formula, symmetry, case, method, remark, result, observed
In4As3Bi, "P-43m, #215", -, r2SCAN0, doubtful: the cell isn't fully relaxed, theoretical smallest direct gap 0.553 eV, -
manganese thiogallate, "I-4, #82", (001) in-plane biaxial strain of +1.5%, MGGAC, -, net moment 0.7 μB/atom, -
intermetallic Cs3Li3Bi2, "R-3m, #166", -, WC, -, energy of formation -0.5 eV/atom, -
Sr2Zn3Ge, Pmm2, -, DFT-r2SCAN, -, electron-phonon coupling constant λ 0.383; electrons' mean free path at 300 K 6.657 nm, -
HfZrSi, P4/nmm, -, AM05, -, density of states within about 0.2 eV of the Fermi level 0.554 states/eV per atom, -
La2O3, R-3c, -, DFT-PBEsol, without LO-TO splitting, top optical phonon 509 cm-1, "La2O3 (P-3m1): highest zone-centre phonon 408 cm⁻¹ (single crystal, Raman spectroscopy)"
intermetallic Ir2CoGa, "P4/mmm, #123", -, OFR2, not the ground state, density of states within about 0.2 eV of the Fermi level 1.215 states/eV per atom; mean Fermi velocity 2.453 10⁵ m/s; spin polarisation near the Fermi level -31.63 %; largest spin moment on one atom 1.160 μB, -
intermetallic Ba2CuAl2, "R-3m, #166", -, optB86b-vdW, doubtful: it includes the strain energy of another functional's geometry, energy of formation -0.2 eV/atom, -